DFT results

Within B3LYP, P_i (q = 0) in In2GaP3 (P3m1) (cell size N_atoms = 24) is found to have a calculated gap between filled and empty levels of 0.000 eV.

Within hybrid DFT (HSE06), a two-dimensional (2D) nanosheet of HfS3 (hafnium trisulphide) is found to have an electron affinity of 4.5 eV.

Within revPBE, L12 AuCu3 (Pm-3m) is found to have a volume of 14 Å³/atom. In the lab, it shows a volume of 13.08 Å³/atom (diffraction).

Al_Ge in alpha-germanium(II) telluride (substitution level 1/16) was studied in MACE-MPA-0 (machine-learned potential), where its substitution energy equals -0.1 eV.

In_Sn in Sn2SeTe (R-3m) (substitution level 1/14) was studied in DFT-PBEsol, where its lattice constant a equals 4.326 Å, its lattice constant c equals 20.97 Å, its mean distance from the doped site to its 6 nearest neighbours equals 3.044 Å and its change in volume per atom equals -0.489 %.

Within DFT-PBE, Ga4AlSb5 (R3m) is found to have a lowest optical phonon at the zone centre (negative if imaginary) of 31.61 cm⁻¹.

Within SCAN, InGaAlAs3 (Imm2) is found to have a calculated band gap of 0.8 eV.

Within MACE-MPA-0 (machine-learned potential), IrPd3 (P2_1/m) is found to have a bulk modulus of 198 GPa.

The (010) surface of TiW (Cmmm) (9.1 Å film) was studied in optB88-vdW, where its work function equals 4.8 eV.

Within DFT-PBEsol, Li2AgF4 (C2/c) (remark: doubtful: the average over energy may be far from the value at the Fermi level itself, and can even change the other way) is found to have a density of states within about 0.4 eV of the Fermi level of 0.378 states/eV per atom.

Within PW91, the (110) surface of fluorite-type PtAl2 (Fm-3m) (12.6 Å film) is found to have a work function of 4.5 eV.

Within r2SCAN+D3(BJ), an α-cristobalite-like carbon dioxide(001) slab (P4_12_12) (film thickness 16.9 Å) is found to have a calculated band gap of 6.3 eV.

Within DFT (r2SCAN), Ni substituting for Pt in RhPt (R-3m) (6.25% Ni) is found to have a density of states within about 0.4 eV of the Fermi level of 1.536 states/eV per atom.

Within DFT (LDA), an epsilon-titanium(II) hydride(101) slab (I4/mmm) (film thickness 12.6 Å) is found to have a work function of 4.5 eV.

V_Cd (q = 0) (site 4 of 4) in CdZnS2 (P3m1) (pure-element reservoirs, 48-atom supercell) was studied in SCAN (remark: doubtful: it includes the strain energy of another functional's geometry), where its defect formation energy equals 4.3 eV.

NiW (P4/mmm) was studied in DFT-PBE, where its density of states within about 0.2 eV of the Fermi level equals 0.908 states/eV per atom.

The (100) surface of ZrO2 (P42/nmc) (3.6 Å film) was studied in DFT-PBEsol, where its electron affinity equals 2.6 eV. As measured, ZrO2 (phase not stated) has an electron affinity of 2.5 eV.

Within DFT (r2SCAN), Zn_Si (next to 6 Ni and 3 Pd) in PdNiSi (P31m) (substitution level 1/9) is found to have a lattice constant a of 6.050 Å, a lattice constant c of 3.568 Å, a mean distance from the doped site to its 9 nearest neighbours of 2.438 Å and a change in volume per atom of 0.853 %.

Zr3CN2 (P-3m1) was studied in DFT-PBEsol, where its density of states within about 0.2 eV of the Fermi level equals 0.309 states/eV per atom.

A two-dimensional (2D) nanosheet of HfSTe (P3m1) (number of layers: 1) was studied in SevenNet-0 (machine-learned potential) (remark: doubtful: it includes the strain energy of another functional's geometry), where its energy of formation equals -1.2 eV/atom.

an In2GaAl2As5(11-20) slab (R3m) (film thickness 4.2 Å) was studied in DFT-PBE, where its ionization energy equals 5.3 eV.

a m-hafnium(IV) oxide(001) slab (film thickness 5.2 Å) was studied in PW91, where its electron affinity equals 2.7 eV. Experimentally, HfO2 (phase not stated) has an electron affinity of 2.5 eV.

Within DFT (LDA), V_Cd (q = 0) in CdZnO2 (Pmm2) (+1% biaxial epitaxial strain on (100) (ordered-phase indexing), 32-atom simulation cell) is found to have a calculated widest gap near the Fermi level of 0.213 eV and a calculated gap between filled and empty levels of 0.000 eV.

Within DFT-PBE, a hexagonal close-packed lutecium(10-10) slab (film thickness 15.2 Å) is found to have a work function of 3.5 eV. In experiments on Lu (P63/mmc), the work function is 3.3 eV (experimental value quoted from Michaelson's 1977 compilation).

Sc3AlInN5 (Imm2) was studied in DFT (LDA), where its mean electron mass equals 0.31 m_e.

Within r2SCAN+D3(BJ), a (0001) film of Zn (about 7 Å thick, with Ga for the outermost Zn) is found to have a density of states within about 0.2 eV of the Fermi level of 0.404 states/eV per atom.

a RuRhAl2(110) slab (P4/mmm) (film thickness 10.5 Å) was studied in DFT-PBEsol, where its surface energy equals 2.5 J/m2.

Within DFT-PBEsol, ScAl4GaN6 (Cm) is found to have a volume of 9 Å³/atom.

Within DFT-PBEsol, the (100) surface of ZrTiSi2 (Pmn21) (5.6 Å film) is found to have a work function of 3.9 eV.

Within DFT-PBE, the (10-10) surface of greenockite (cadmium monosulfide) (film thickness 14.6 Å) is found to have a mean distance to the nearest neighbour of 2.523 Å, a distance between the film's outermost nuclei of 12.51 Å and a shortest distance between two atoms of 2.436 Å.

HfTiSe2Te2 (P3m1) was studied in DFT (LDA) (remark: doubtful), where its density of states within about 0.4 eV of the Fermi level equals 0.314 states/eV per atom.

Within DFT (r2SCAN), a sheet of W2MoS3Se3 is found to have a calculated band gap of 1.7 eV.